- InGaO3 (Pcca): DFT-PBEsol (remark: doubtful) static εr 38
- InGa3AlN5 (R3m), +0.8% biaxial strain in the (0001) plane: rVV10 calculated E_gap 0.8 eV
- trigonal InZn3LaBa (P3m1, #156): DFT-HSE06 formation enthalpy -0.4 eV per atom
- rhombohedral SnSrLa2O6 (R-3, #148): DFT (LDA) formation enthalpy -3.1 eV per atom
- Zr2SnN (R-3m): DFT-HSE06 electronic density of states near the Fermi level (within about 0.2 eV) 0.389 states/eV per atom, Fermi velocity averaged over the Fermi surface 7.001 10⁵ m/s, Voigt–Reuss–Hill shear modulus 57.50 GPa, Young's modulus E in the Hill approximation 152.8 GPa, single-crystal elastic constant C11 247.7 GPa, single-crystal elastic constant C12 102.2 GPa
- trigonal PbSrLi2As2 (P-3m1, #164): DFT-HSE06 calculated E_gap 0.7 eV
- hexagonal SrO (P63/mmc, #194), relaxed from P63/mmc: DFT (LDA) cell volume per atom 19 Å^3/atom [experimental value: SrO (Fm-3m): volume 17.18 Å³/atom (diffraction)]
- orthorhombic PtRhMoTa (Pmmm, #47): DFT-r2SCAN lowest q = 0 optical phonon frequency ν_opt (minus sign if imaginary) 118.0 cm-1
- Nb2PtAl3 (P63/mmc): DFT-r2SCAN mass density 8.197 g cm⁻³, mean nearest-neighbour (NN) spacing 2.624 Å, a-axis lattice constant 5.200 Å, cell parameter along the c axis 7.991 Å, average Pt-site bond length (6 nearest neighbors) 2.522 Å
- ZrPd3 (I4/mmm): BEEF-vdW ρλ figure of merit for basal-plane transport 15.26 10⁻¹⁶ Ω m², ρ × λ parallel to the c axis 16.98 10⁻¹⁶ Ω m²
- wolframite-type NbScO4 (P2/c, #13): DD-r²SCANH calculated E_gap 5.6 eV [experimental value: band gap 4.8 eV (monoclinic wolframite-type, powder, UV-vis diffuse reflectance)]
- orthorhombic Ga3PAsBi (Imm2, #44), same cell size and shape as Ga3PAsSb: HSEsol calculated minimum direct band gap 0.459 eV
- TiSb2Rh9 (P-3m1): optB86b-vdW electronic density of states near the Fermi level (within about 0.4 eV) 0.757 states/eV per atom
- monoclinic Pd3Pt6ScY2 (C2/m, #12): DFT-r2SCAN formation enthalpy -1.0 eV per atom
- monoclinic ThAgLiTl2O4 (Cm, #8): r²SCAN+D4 directionally averaged hole effective mass (harmonic mean) 0.720 m_0
- rhombohedral BiCaO3 (R3, #146), pressurized to 10 GPa: DFT-r2SCAN static εr 16